With HSE06, we obtain for Tl2MgGeS4 (I-42m) a calculated E_g of 1.47 eV.

Calculations on orthorhombic SnS₂ (tin(IV) sulfide) (Pbca) (same cell size and shape as ZrS₂) with revM06 yield a calculated minimum direct band gap of 2.227 eV. In experiments on unstrained SnS2 (CdI2 type, P-3m1), the smallest direct gap is 2.88 eV (single crystal, forbidden direct transitions, optical absorption).

Calculations on trigonal Cs₂PbCl₆ (caesium hexachloroplumbate(IV)) (P3̄m1) with mBEEF yield an average volume per atom of 33.9 Å3/atom. Experiment gives Cs2PbCl6 (Fm-3m) a volume of 31.38 Å³/atom (diffraction).

With HSE06, we obtain for SrYScTe4 (P2/m) a density ρ of 4.827 g/cc, an average nearest-neighbor distance ⟨d_NN⟩ of 3.026 angstrom, a lattice parameter a of 7.451 angstrom, a b-axis length of 4.357 angstrom, a cell parameter along the c axis of 8.105 angstrom and a ∠(a, c) of the conventional cell of 106.9 degrees.

With r2SCAN, we obtain for V2TaSn (Cmcm) (-2.25% biaxial strain in the (001) plane, other dimensions held) (remark: without LO-TO splitting) an ω_max(Γ) of 316 cm⁻¹.

With HISS, we obtain for orthorhombic Cu₂GeS₂Se (Imm2) ((001)-plane biaxial strain: -0.5%) (remark: doubtful) a calculated minimum direct band gap of 1.284 eV.

With HISS, we obtain for Rh2In3 (P-3m1) (-2.4% uniaxial strain along [0001], other dimensions held) a min. optical phonon freq. at Γ (imag. as negative) of 111.2 cm⁻¹.

Calculations on TiSiC2 (P3m1) (at 9 GPa) with PBEsol yield a min. optical phonon freq. at Γ (imag. as negative) of 212.9 cm⁻¹, an average lattice thermal conductivity at 300 K of 82.33 W/m·K, a κ_L perpendicular to c at 300 K of 96.62 W/m·K, a lattice thermal conductivity in the c direction at 300 K of 53.75 W/m·K and an average κ_L at 300 K (isotopically pure) of 87.36 W/m·K.

With HSE06, we obtain for AgGaSTe (I212121) an average volume per atom of 26.0 Å3/atom.

Calculations on orthorhombic Cd₅ZnS₄Se₂ (Pmm2) with WC yield an average volume per atom of 25.1 Å3/atom.

With CAM-B3LYP, we obtain for rhombohedral KTbS₂ (R3̄m) a magnetic moment per atom of 1.50 μ_B/atom.

With PET-OMAD-S (machine-learned potential), we obtain for Hf2CuAl (Amm2) an average volume per atom of 17.6 Å3/atom.

With LDA, we obtain for CdGeTeO6 (P312) (remark: doubtful: it includes the strain energy of another functional's geometry) a formation energy of -1.64 eV/atom.

With r2SCAN, we obtain for rock-salt aluminium nitride ((001)-plane biaxial strain: +0.5%) a ΔE vs. the undeformed cell of 0.597 meV atom⁻¹ and an average of the two in-plane principal stresses (tension taken as positive) of 2.519 GPa.

With r2SCAN, we obtain for hexagonal Ti (titanium) (P6/mmm) (+0.75% [0001] uniaxial strain) an electronic density of states near the Fermi level (within about 0.2 eV) of 0.845 states/eV per atom, a Fermi velocity averaged over the Fermi surface of 2.287 10⁵ m/s, a ΔE vs. the undeformed cell of 0.794 meV atom⁻¹ and a uniaxial stress (tension positive) of 1.853 GPa.

Calculations on MnRuCoAl (F-43m) with PET-OMat-S (machine-learned potential) yield an isotropic aggregate V_P of 6.661 km/s, a speed of sound (shear waves, polycrystal) of 3.678 km/s and a Debye temperature from elastic constants of 526.5 K.